Calculated properties

- MgZnO2 in R3m, (11-20) surface, 9.8 Å film: WC electron affinity (EA) 3.83 eV
- demicheleite-(Cl) (BiSCl), neutral S monovacancy, 24 atoms per supercell: HSE06@PBE theoretical largest spacing between adjacent energy levels near the Fermi level 2.140 eV, theoretical energy separation between the highest filled and lowest empty states 2.140 eV [experimental value: undoped BiSCl (Pnma): band gap = 1.9 eV (powder)]
- SnSiO4, slab model of the (100) surface, ca. 9 Å thick, in the ordered crystal's own setting: WC theoretical Eg (direct) 1.661 eV
- orthorhombic OsRu3B8 in Amm2, neutral N interstitial defect, 36 atoms per supercell, pure elements as reference: r2SCAN (remark: doubtful: it includes the strain energy of another functional's geometry) energy of formation 3.98 eV
- Sn2GeSe6 in C2/m, sheet, 1 layer: HSE06 electron affinity (EA) 5.33 eV
- Na4SiGeO6 in Cm: PBEsol crystallographic density Dx 2.977 g/cm^3, mean nearest-neighbour (NN) spacing 1.882 Å, cell parameter a 6.175 Å, unit-cell parameter b 10.71 Å, unit cell dimension c 4.870 Å, ∠(a, c) of the conventional cell 90.11 deg
- monoclinic Ge5SiN8 in Pm, neutral Cu interstitial defect, 28 atoms per supercell, pure elements as reference: r2SCAN energy of formation 3.67 eV
- orthorhombic Au3Bi in Pmmn, (100) face, 9.3 Å slab: PBE mean nearest-neighbour (NN) spacing 2.842 Å, distance between the top and bottom atomic planes of the slab 6.912 Å, shortest interatomic distance 2.779 Å
- orthorhombic CoNiSi in Pnma, (010) face, 5.5 Å slab: PET-OMat-S (machine-learned potential) specific surface energy 2.27 J/m²
- rhombohedral Zr2IrAuSn2 in R3m, (11-20) face, 11.3 Å slab: r2SCAN+D3(BJ)-ATM specific surface energy 2.00 J/m²
- monoclinic SnMoS4 in Cm, two-dimensional crystal, 2-layer slab: PBE+D3(BJ) electronic DOS in a window of about ±0.2 eV centered on the Fermi energy 0.339 states/eV per atom
- orthorhombic perovskite NaMgF3, (001) face, 8.0 Å slab: PBEsol+D3(BJ) electron affinity (EA) 2.10 eV
- orthorhombic Ga3PSb2 in Imm2: SCAN (remark: doubtful: the gap is so narrow that the bands may be crossed or inverted) theoretical Eg (direct) 0.021 eV
- trigonal Ga5AlP6 in P3m1, neutral P monovacancy (site 5 of 6), 48 atoms per supercell, pure elements as reference: PBE (remark: doubtful) energy of formation 3.08 eV
- hexagonal TiP in P63/mmc, (11-20) face, 3.5 Å slab: LDA WF 5.25 eV
- Mg2SSe in R3m, Cl substituting for Se (site 1 of 2), 1 in 8: optB86b-vdW (remark: doubtful: it includes the strain energy of another functional's geometry) energy of substitution 1.11 eV
- orthorhombic KAlTi2O6 in Amm2, (110) face, 6.4 Å slab: PBEsol specific surface energy 1.13 J/m²
- monoclinic Cd4SSe3 in Cm: HSE06 theoretical band gap 1.71 eV
- H16As3PF4 in Cm: PBE+D3(BJ) average bond length from P to its 3 closest atoms 1.422 Å, average bond length from As to its 3 closest atoms 1.519 Å
- tetragonal AgInSe2 in P4/nmm, (100) face, 5.9 Å slab: r2SCAN electronic DOS in a window of about ±0.2 eV centered on the Fermi energy 0.590 states/eV per atom
- orthorhombic WIrO4 in Cmmm, (010) face, 13.5 Å slab: WC (remark: doubtful: it includes the strain energy of another functional's geometry) specific surface energy 1.09 J/m²
- Si3CSn2 in Imm2, (010) surface, 11.8 Å film: AM05 specific surface energy 1.07 J/m²
- cubic Ti4Ni3PtSi4 in P-43m: PBE mean atomic volume 15.1 A^3/atom
- monoclinic Li3Cu2Cl5 in C2/m: PBEsol theoretical band gap 1.61 eV
- tetragonal TiNbRu2 in P4/mmm, (110) face, 4.3 Å slab: MACE-MPA-0 (machine-learned potential) specific surface energy 2.12 J/m²
- RhCo in P-6m2, Ni substituting for Co, 1 in 18: r2SCAN electronic DOS in a window of about ±0.4 eV centered on the Fermi energy 0.825 states/eV per atom, spin polarization near the Fermi level -41.74 %, net μ_spin per cell 47.96 Bohr magnetons, maximum site-projected spin moment 2.172 Bohr magnetons
- InGaSe2 in P63mc: optB88-vdW (remark: doubtful: it includes the strain energy of another functional's geometry) formation energy per atom -0.55 eV atom⁻¹
- rhombohedral HfTi2N3 in R32: PBEsol magnetic moment per atom 0.02 μB per atom
- zinc-blende HgS, (110) face, 14.6 Å slab: PBEsol IP 5.48 eV [experimental value: HgS (phase not stated): ionisation energy = 5.9 eV (photoelectric threshold)]
- tetragonal MnCr2O4 in I41md, neutral Cr monovacancy, 28 atoms per supercell, pure elements as reference: BLYP (remark: doubtful: it includes the strain energy of another functional's geometry) energy of formation 3.43 eV
- CsGaS2-mC16 in C2/c: HSE06@PBE theoretical band gap 4.25 eV
- wurtzite SiC, (10-10) face, H-passivated thin film, t = 10.7 Å: r2SCAN+D4 (remark: doubtful: it includes the strain energy of another functional's geometry) surface formation energy with respect to the bulk and H2 molecules 0.159 J/m²